{"formula": "HfZr3CN3", "sg": "R3m", "case": "+0.5% uniaxial strain along [1-100]", "xc": "DFT-r2SCAN", "cell volume per atom [Å3/atom]": 12.2}
{"formula": "YLuTa2O8", "sg": "C2", "case": "+2.4% biaxial strain in the (001) plane", "xc": "MACE-MPA-0 (machine-learned potential)", "cell volume per atom [Å3/atom]": 12.6}
{"formula": "4H-carborundum", "case": "biaxial ε∥ = +2.4%, (0001) plane", "xc": "RPBE", "cell volume per atom [Å3/atom]": 11.2, "experiment": "unstrained SiC (R3m): volume 10.35 Å³/atom (diffraction)"}
{"formula": "orthorhombic Ga₂InP₃", "sg": "No. 36", "xc": "PW91", "cell volume per atom [Å3/atom]": 23.0}